Simulation summary

According to PET-OMAD-S (machine-learned potential), N5Ta2TiV2 (#156) has a min. optical phonon freq. at Γ (imag. as negative) of 81.81 cm^-1.
At the HSE06 level, B2 RhAl (Pm-3m) (-3% biaxial strain in the (110) plane) (remark: without LO-TO splitting) shows a maximum zone-center phonon frequency (no LO-TO splitting) of 350 cm^-1.
At the MACE-MPA-0 (machine-learned potential) level, SrPdP (I41md) (-1% uniaxial strain along [100]) shows a min. optical phonon freq. at Γ (imag. as negative) of 81.37 cm^-1.
At the HSE06 level, B6Mo2W (#166) shows a theoretical energy band gap of 0.00 eV.
At the r2SCAN level, In2Al5As4Bi3 (R3m) (-1.6% uniaxial strain along [1-100]) shows an energy difference ΔE with respect to the unstrained lattice of 1.717 meV per atom and a uniaxial stress σ (positive in tension) of -1.208 GPa.
According to PBEsol, CsKScBiS4 (P2/m) has a formation energy from the elements of -1.30 eV atom⁻¹.
According to PBEsol, BiNb3 (#223) (remark: without LO-TO splitting) has a maximum zone-center phonon frequency (no LO-TO splitting) of 224 cm^-1.
At the HSE12s level, Co9CuPd2 (Immm) (remark: doubtful: the cell isn't fully relaxed) shows a theoretical energy band gap of 0.00 eV.
At the r2SCAN level, PbS (P21/m) (at 6 GPa) shows an average volume per atom of 25.6 Å^3/atom. As measured, PbS (Fm-3m) at ambient pressure has a volume of 26.15 Å³/atom (diffraction).
At the HSE06 level, Hf3ZrC4 (Pm-3m) shows a theoretical energy band gap of 0.00 eV.
According to PBEsol, 1T-Li2NiO2 has a theoretical energy band gap of 1.19 eV.
At the HSE06 level, AgLaO2 (#194) shows a density of 7.139 g/cm³, a nearest-neighbor distance averaged over all atoms of 2.481 Å, a unit cell dimension a of 3.677 Å, a lattice constant c of 11.07 Å and an average distance from the Ag site to its 6 nearest neighbors of 2.661 Å.
According to PBEsol, CaF4Ge (#38) has a B0 of 63 GPa.
According to DSH, Ge3S5Se (#8) has a theoretical energy band gap of 1.26 eV.
According to LAK, InNSn2 (#160) (remark: doubtful: it includes the strain energy of another functional's geometry) has a formation energy from the elements of 0.41 eV atom⁻¹.
At the HSE06 level, MgPt2Si (I4/mmm) shows a near-Fermi-level density of states (DOS, window half-width ≈ 0.2 eV) of 0.484 states/eV per atom and a Fermi velocity averaged over the Fermi surface of 5.190 10⁵ m/s.
At the r2SCAN level, Ta2GaC (R3m) shows an e-ph resistivity at 300 K (I ∥ ab) of 11.60 μΩ-cm, an e-ph resistivity at 300 K (I ∥ c) of 63.78 μΩ-cm, an electron-phonon coupling strength λ of 0.370 and an electron mean free path at 300 K of 8.735 nm.
According to r2SCAN, Ca2GePd2Ru2Si3 (#5) has a Ge–neighbour distance averaged over the 5 closest atoms of 2.492 Å and a Si–neighbour distance averaged over the 5 closest atoms of 2.428 Å.
At the DD-r2SCANH level, GaLi2ScTe4 (#82) shows a theoretical minimum direct band gap of 2.866 eV.
At the MACE-MPA-0 (machine-learned potential) level, OSc2 (#186) shows an average volume per atom of 15.7 Å^3/atom.
At the HSE06 level, Ge7Pb (#121) shows an average volume per atom of 24.9 Å^3/atom.
At the r2SCAN level, GaHf4N2Sn (#187) shows an electrical resistivity at 300 K of 24.4 μΩ-cm.
At the HSEsol level, GeSbV (#107) shows a theoretical energy band gap of 0.00 eV.
According to OFR2, B2CrMo (#38) has an average volume per atom of 9.3 Å^3/atom.